First-principles data

At the r²SCANh level, CaMgSeS (Amm2) shows a calculated direct band gap of 3.802 eV. According to N12, CaZnSSe (P-4m2) has a calculated direct band gap of 1.896 eV. According to hybrid DFT (HSE06), Mg<sub>2</sub>CaAs<sub>2</sub> (P-3m1) has a calculated direct band gap of 2.433 eV. According to hybrid DFT (HSE06), PbSi<sub>4</sub>C<sub>3</sub>Ge<sub>2</sub> (Cm) (remark: doubtful) has a calculated direct band gap of 0.383 eV. At the hybrid DFT (HSE06) level, Zn<sub>6</sub>SeS<sub>5</sub> (P-62m) shows a calculated direct band gap of 1.435 eV. At the DFT (PBEsol) level, CdSr<sub>2</sub>O<sub>3</sub> (Imm2) (under biaxial strain of +2.4% in the (001) plane, other dimensions fixed) shows a calculated direct band gap of 1.508 eV. According to DD-RSH-CAM+SOC, Cd3ZnTe3S (Pmm2) has a calculated direct band gap of 1.387 eV. At the rSCAN level, C (Fd-3m) (-1.5% biaxial strain in the (110) plane) shows a calculated direct band gap of 5.643 eV. Experimentally, unstrained C (Fd-3m) has a smallest direct gap of 7.3 eV (ultraviolet reflectance with Kramers-Kronig analysis).